First-principles data

| crystal | space group | system | method | remark | result | observed |
|---|---|---|---|---|---|---|
| tetragonal cerium dicarbide | I4/mmm | - | vdW-DF2 | - | spin magnetic moment of Ce 0.82 μB | ordered moment 1.74 μB (for Ce, 5 K, neutron powder diffraction) |
| chalcopyrite manganese germanium diphosphide | - | - | B3LYP | - | calculated direct gap Eg^dir 2.70 eV | - |
| alpha-KHF2 | I4/mcm | - | r2SCAN0 | - | calculated direct gap Eg^dir 10.65 eV | - |
| LuCoC₂ (lutetium cobalt carbide) | Amm2 | - | PBE0 | - | ΔEf -0.19 eV/atom | - |
| La₃Si₂ (lanthanum silicide) | P4/mbm | - | r²SCAN | - | atomic volume 28.3 A^3/atom | - |
| europium | Im3̄m | - | r2SCAN+rVV10 | - | atomic volume 41.7 A^3/atom | - |
| BeTe | F-43m | - | r²SCAN | - | optical dielectric constant 6.88 | electronic permittivity 7 (zinc blende, 298 K, infrared reflection) |
| CuCd(SeO3)2 | P21/c | - | GGA-PBE | - | ΔEf -0.83 eV/atom | - |
| CsCl-type YRh | - | - | r2SCANh | - | magnetic moment 0.07 μ_B/atom | - |
| lead fluorobromide | P4/nmm | - | B3LYP | it relaxed far from the starting structure | atomic volume 37.1 A^3/atom | volume 22.10 Å³/atom (diffraction) |
| siderite (FeCO3) | R-3c | - | revPBE | - | atomic volume 10.4 A^3/atom | volume 9.77 Å³/atom (diffraction) |
| spinel zinc thiochromite | - | - | GGA-PBE | the highest of several | zone-center LO phonon frequency 371 cm-1 | - |
| rock salt hafnium nitride | - | - | r2SCANh | - | ΔEf -1.88 eV/atom | formation enthalpy -373.6 kJ/mol (298.15 K) |
| rock salt sodium chloride | - | - | GGA-PBE | - | calculated band gap 5.00 eV | band gap 9.0 eV |
| double perovskite barium nickel tungstate | - | - | rVV10 | - | spin magnetic moment of Ni 1.57 μB | ordered moment 2.3 μB (perovskite, for Ni, neutron diffraction) |
| schreibersite (triiron phosphide) | - | - | HSE | - | ΔEf -0.26 eV/atom | formation enthalpy -164 kJ/mol, or -0.425 eV/atom (298 K) |
| scandium aluminate perovskite | - | - | LAK | - | ΔEf -3.54 eV/atom | - |
| PbBi2S4 | Pnma | - | revPBE+D3 | - | atomic volume 24.1 A^3/atom | volume 25.19 Å³/atom (diffraction) |
| AuBe5-type ZrNi₅ | - | - | revPBE | - | magnetic moment 0.12 μ_B/atom | - |
| cubic cadmium sulfide | F4̄3m | - | r2SCAN0 | - | ΔEf -0.89 eV/atom | formation enthalpy -147.6 kJ/mol (powder, 298 K, oxide melt drop solution calorimetry) |
| CsTbCdSe₃ (cesium terbium cadmium selenide) | Cmcm | - | rev-vdW-DF2 | - | ΔEf -1.39 eV/atom | - |
| lead germanate | P3 | - | MS2 | - | calculated direct gap Eg^dir 2.59 eV | band gap 3.2 eV (single crystal, approximate) |
| Ba₃GeS₅ | Pnma | geometry from r2SCAN plus rVV10 nonlocal correlation | TASK | - | calculated band gap 3.06 eV | band gap 3.0 eV (orthorhombic, single crystal) |
| LBO (lithium triborate) | - | - | B3LYP | - | lattice parameter along the a axis 8.452 Å; b-axis length 7.362 Å; c 5.253 Å | a = 8.511, b = 7.411, c = 5.173 Å (298 K, diffraction, on the paper's own axes) |
| rhenium trichloride | R3̄m | - | vdW-DF2 | - | calculated direct gap Eg^dir 0.87 eV | - |
| phenacite-type lithium molybdate | - | - | r2SCANh | - | θ_Debye 347 K | - |
| YSi2 | P6/mmm | - | PBE+D3 | - | lattice parameter along the a axis 4.054 Å; c 3.886 Å | a = 3.83, c = 4.14 Å (diffraction) |
| La4FeSb2S10 | Pbcm | - | PBE+D3 | - | spin magnetic moment of Fe 2.96 μB | - |
| hexagonal Pd₂Ge | - | - | optB88-vdW | - | magnetic moment 0.00 μ_B/atom | - |
| mercuric fluoride | Fm3̄m | - | HSE | - | lattice parameter along the a axis 5.566 Å | a = 5.54 Å (fluorite type) |
| Ba-Sn compound BaSn₅ | P6/mmm | - | optB86b-vdW | - | longitudinal sound velocity 3.04 km s⁻¹; speed of sound (shear) 1.59 km s⁻¹; θ_Debye 168 K | Debye temperature 182 K (roughly, from the low-temperature heat capacity, on a single crystal) |
| beryllium hexaaluminate | P2₁/c | - | vdW-DF3-opt2 | - | calculated band gap 5.40 eV | - |